We ran vdW-DF3-opt2 on Ca2Pt2Zn [Immm] and found that its atomic volume is 20.6 A^3/atom. When NiCo3Ge3Si [R3] (ε_biax = -0.8% in the (10-10) plane) is calculated with HSE, the atomic volume is 11.5 A^3/atom. We ran HSE on La3Mg4Lu [P4/mmm] and found that its atomic volume is 30.2 A^3/atom. When wurtzite ZnO [P63mc] is calculated with HSE, the atomic volume is 12.0 A^3/atom. Measurements on it find a volume of 11.80 Å³/atom (diffraction). When Cd2In3MnS8 [R-3m] is calculated with SevenNet-l3i5 (machine-learned potential), the atomic volume is 23.0 A^3/atom. We ran r²SCAN on CdH2 [Pbcn] and found that its atomic volume is 11.6 A^3/atom. When YSc2InAs [P4/mmm] is calculated with GGA-PBEsol, the atomic volume is 26.1 A^3/atom. We ran r²SCAN on Cd2Zn5S7 [R3m] and found that its atomic volume is 21.1 A^3/atom.